DFT results

CoPtCuAl6 (P4mm)
functional: MACE-MPA-0 (machine-learned potential)
remark: without LO-TO splitting
highest phonon wavenumber at q = 0 (without LO–TO splitting): 357 cm^-1

CuAl2-type FeGe2, uniaxial strain ∥ [001]: -0.75%
functional: DFT-r2SCAN
atomic volume: 14.3 Å3/atom

PtZrMoSe6 (P3m1)
functional: DFT (LDA)
electronic density of states near the Fermi level (within about 0.2 eV): 0.277 states/eV per atom

Zr6Al2PN (C2/m)
functional: PET-OMat-S (machine-learned potential)
remark: without LO-TO splitting
highest phonon wavenumber at q = 0 (without LO–TO splitting): 509 cm^-1

PtAuAg2 (R-3m)
functional: PET-MAD-S 1.6 (machine-learned potential)
remark: without LO-TO splitting
highest phonon wavenumber at q = 0 (without LO–TO splitting): 164 cm^-1

LuVO3 (Pnma)
functional: DFT-HSE06
highest spin magnetic moment among all atomic sites: 1.855 μB
measured: ordered moment = 1.2 μB (single crystal, for V, single-crystal neutron diffraction and spherical neutron polarimetry)

Ca2SnO4 (Pbam)
functional: MS-B86bl
atomic volume: 13.6 Å3/atom
measured: volume = 13.02 Å³/atom (diffraction)

Cs3BiAs6Se12 (P-3)
functional: DFT-r2SCAN
hole effective mass (harmonic mean over directions): 1.698 m₀

In7Sn2 (P-31m)
functional: MACE-MPA-0 (machine-learned potential)
modulus of rigidity (Hill average): 3.80 GPa
Hill Young's modulus EH: 10.97 GPa
C11: 41.23 GPa
C12: 29.64 GPa
C13: 26.60 GPa
C33: 43.77 GPa

SiH4 (I-43m), (111)-plane biaxial strain: -2.4%
functional: optPBE-vdW
remark: doubtful
hole effective mass (harmonic mean over directions): 1.425 m₀

ordered GaAs0.5Sb0.5 (P3m1), at the lattice parameters of Ga2PSb
functional: DFT-PBEsol
mean nearest-neighbour distance: 2.467 Å
⟨d⟩ from the As site to its 4 NNs: 2.453 Å

C4Cl3CoO4Sn (R3)
functional: MACE-MPA-0+D3(BJ) (machine-learned potential)
remark: without LO-TO splitting
highest phonon wavenumber at q = 0 (without LO–TO splitting): 2088 cm^-1

C4H10N2S4 (P2_1/c), +1.5% [010]/[001] shear strain
functional: DFT (LDA)
hole effective mass (harmonic mean over directions): 1.306 m₀

ScInGaAlAs4 (Pm), at 2 GPa
functional: DFT-PBEsol
remark: doubtful
conduction-band effective mass: 0.11 m₀

CoInAl2 (Cmcm)
functional: MACE-MPA-0 (machine-learned potential)
remark: doubtful: it relaxed to a cell whose proportions differ from the given one's by over 8%
formation energy from the elements: -0.20 eV per atom

Cu2CdHfSe2Te2 (Fmm2)
functional: mTASK
theoretical minimum direct band gap: 1.317 eV

ordered Hf0.5Zr0.5Ni2 (P-3m1)
functional: rev-vdW-DF2
electronic density of states near the Fermi level (within about 0.4 eV): 0.998 states/eV per atom

2H-YCuO2, (10-10)-plane biaxial strain: -1.2%
functional: LAK
conduction-band effective mass: 0.75 m₀

Sn3Br4I2 (P-3m1), (0001)-plane biaxial strain: -2%
functional: DFT-HSE06
theoretical energy band gap: 2.62 eV

BaCaTaNbO6 (F-43m), uniaxial strain ∥ [001]: +2%
functional: r2SCAN+SOC
electronic density of states near the Fermi level (within about 0.2 eV): 0.268 states/eV per atom
total energy per atom referenced to zero strain: 4.901 meV atom⁻¹
axial stress under uniaxial loading (tensile positive): 5.810 GPa

InBiSb2S3Te3 (Pm)
functional: r2SCAN+D3(BJ)
⟨d⟩ from the In site to its 6 NNs: 2.820 Å

FeTe3 (P2_1/m), at the lattice parameters of TiTe3
functional: optB88-vdW
electronic density of states near the Fermi level (within about 0.2 eV): 0.743 states/eV per atom

VFeNi2 (P4/mmm), (001)-plane biaxial strain: +1%
functional: DFT (LDA)
remark: doubtful
electronic density of states near the Fermi level (within about 0.2 eV): 0.842 states/eV per atom
average vF: 1.857 10⁵ m/s
DOS spin polarization near EF: -84.89 %
highest spin magnetic moment among all atomic sites: 1.344 μB

Ni5Cu (P-6m2), -0.75% biaxial strain in the (0001) plane
functional: MEAM (force field)
atomic volume: 10.9 Å3/atom